- CaHfTa2O8 (space group P2), -0.8% uniaxial strain along [001]: DFT (PBE) (remark: doubtful) effective mass of electrons 2.18 m₀
- titanium mononitride: DFT (PBE) volume 9.6 Å³ per atom [expt.: volume = 9.51 Å³/atom (diffraction)]
- TaSbSe5 (space group I4mm): DFT (PBEsol) near-Fermi-level density of states (DOS, window half-width ≈ 0.2 eV) 0.429 states/eV per atom
- cubic perovskite KTO, +1.6% biaxial strain in the (111) plane: r2SCAN meta-GGA (remark: doubtful: the result may have an error that comes from the set-up or the analysis) effective mass of electrons 0.43 m₀ [expt.: unstrained KTaO3 (perovskite, Pm-3m): electron mass = 0.8 m_e (density-of-states, Seebeck coefficient)]
- tin(II) sulfide (space group Pnma), -1% uniaxial strain along [001]: DFT (PBEsol) volume 23.3 Å³ per atom [expt.: unstrained SnS (Pnma): volume = 24.31 Å³/atom (diffraction)]
- ZrW5N6 (space group P-31m), +1% uniaxial strain along [1-100], other dimensions held: PW91 near-Fermi-level density of states (DOS, window half-width ≈ 0.4 eV) 0.440 states/eV per atom
- Pt2AgZn (space group Pmmm), -1% biaxial strain in the (100) plane: DFT (PBEsol) volume 14.8 Å³ per atom
- GaAlAsSb (space group R3m), at 3 GPa: DFT (PBE) (remark: without LO-TO splitting) highest phonon wavenumber at q = 0 (without LO–TO splitting) 334 cm-1
- lithium aluminum selenide (space group Pna21): r2SCAN meta-GGA volume 23.2 Å³ per atom
- cadmium sulphide (space group P3m1), +1.5% biaxial strain in the (0001) plane: DFT (PBEsol) effective mass of electrons 0.11 m₀ [expt.: unstrained CdS (wurtzite, P63mc): electron mass = 0.204 m_e (300 K)]
- HfGeSi4N8 (space group Pm), +2.4% biaxial strain in the (001) plane: DFT (PBE) calculated energy gap 2.93 eV
- half-Heusler titanium cobalt antimonide, +2.4% uniaxial strain along [110]: optB88-vdW volume 17.2 Å³ per atom